Computed values

1. Ho$_2$O$_{11}$Te$_4$ (No. 15): DFT (r2SCAN) electron effective mass at 8° from the c axis 1.7 m0, electron effective mass along b 2.3 m0, CB effective mass m$_e$* at 8° from the a* direction 4.1 m0
2. Ni-Ru-Ir compound NiRu$_4$Ir$_7$ (No. 2): DFT (r2SCAN) Ni 3d PDOS at E$_F$ (states/eV/Ni atom) 1.13, Ru 4d PDOS at E$_F$ (states/eV/Ru atom) 1.07, Ir 5d PDOS at E$_F$ (states/eV/Ir atom) 0.78
3. Cr2Ti3Nb(PO4)6 (P1): r²SCAN+U single-crystal elastic constant C11 194 GPa, single-crystal elastic constant C12 107 GPa, single-crystal elastic constant C13 93.5 GPa, single-crystal elastic constant C22 205 GPa, single-crystal elastic constant C23 99.8 GPa, single-crystal elastic constant C33 195 GPa
4. strontium magnesium zinc germanide Sr$_2$MgZn$_3$Ge$_4$ (No. 115): DFT (r2SCAN) ε$_2$ at 3 eV excluding the intraband (Drude) term 22, ε$_2$ at 5 eV excluding the intraband (Drude) term 7.0
5. strontium zinc fluoride Sr$_2$ZnF$_6$ (No. 64): r²SCAN shifted to the HSE06 gap direct absorption onset at α = 1 μm⁻¹ 8.20 eV, theoretical absorption onset relative to the band gap 0.95 eV, direct absorption onset at α = 10 μm⁻¹ 8.87 eV, α$_{dir}$(589 nm) 0.00 per μm, ideal solar cell efficiency η (thickness L = 0.5 μm, direct absorption) 0.0 %
6. thallium chloride TlCl (No. 63): r²SCAN+rVV10 shifted to the HSE06 gap n$_∞$ 2.22, ion-clamped dielectric constant 4.91, n(589 nm) 2.33, long-wavelength birefringence 0.113, birefringence (λ = 589 nm) 0.144, Abbe number V$_d$ 14; vs experimental value: TlCl (CsCl type, Pm-3m): electronic permittivity 5.1 (infrared reflectivity oscillator fit); TlCl (Pm-3m): refractive index 2.247 (at 589 nm)
7. Sc5Mg2Pt2In (P4/mbm): DFT (r2SCAN) mean atomic volume 23 Å³/atom
8. strontium gallium tin selenide Sr$_2$GaSnSe$_5$ (No. 36): r²SCAN+rVV10 mean atomic volume 26 Å³/atom
9. Zr4MoIn3 (P4/mmm): DFT (r2SCAN) real part of the dielectric constant at a wavelength of 633 nm 5.8, ε$_2$ at 633 nm 24
10. potassium uranium sulfide KUS$_2$ (No. 166): r²SCAN+rVV10 magnitude of the S quadrupole coupling constant 0.074 MHz, highest zero-field quadrupole resonance frequency of the S nuclei 0.037 MHz
11. CH$_5$Br$_3$SZn (No. 1): r²SCAN+rVV10 number of electrons in occupied 4p states per Br atom 5.6, normalized first moment of the occupied Br 4p projected density of states about the VBM -1.41 eV
12. Cs3AuPb4 (Pmmn): DFT (r2SCAN) number of electrons in occupied 5p states per Cs atom 6.0, normalized first moment of the occupied Cs 5p projected density of states about the VBM -9.85 eV, number of electrons in occupied 5d states per Au atom 9.7, normalized first moment of the occupied Au 5d projected density of states about the VBM -3.78 eV, number of electrons in occupied 6s states per Pb atom 1.7, normalized first moment of the occupied Pb 6s projected density of states about the VBM -7.81 eV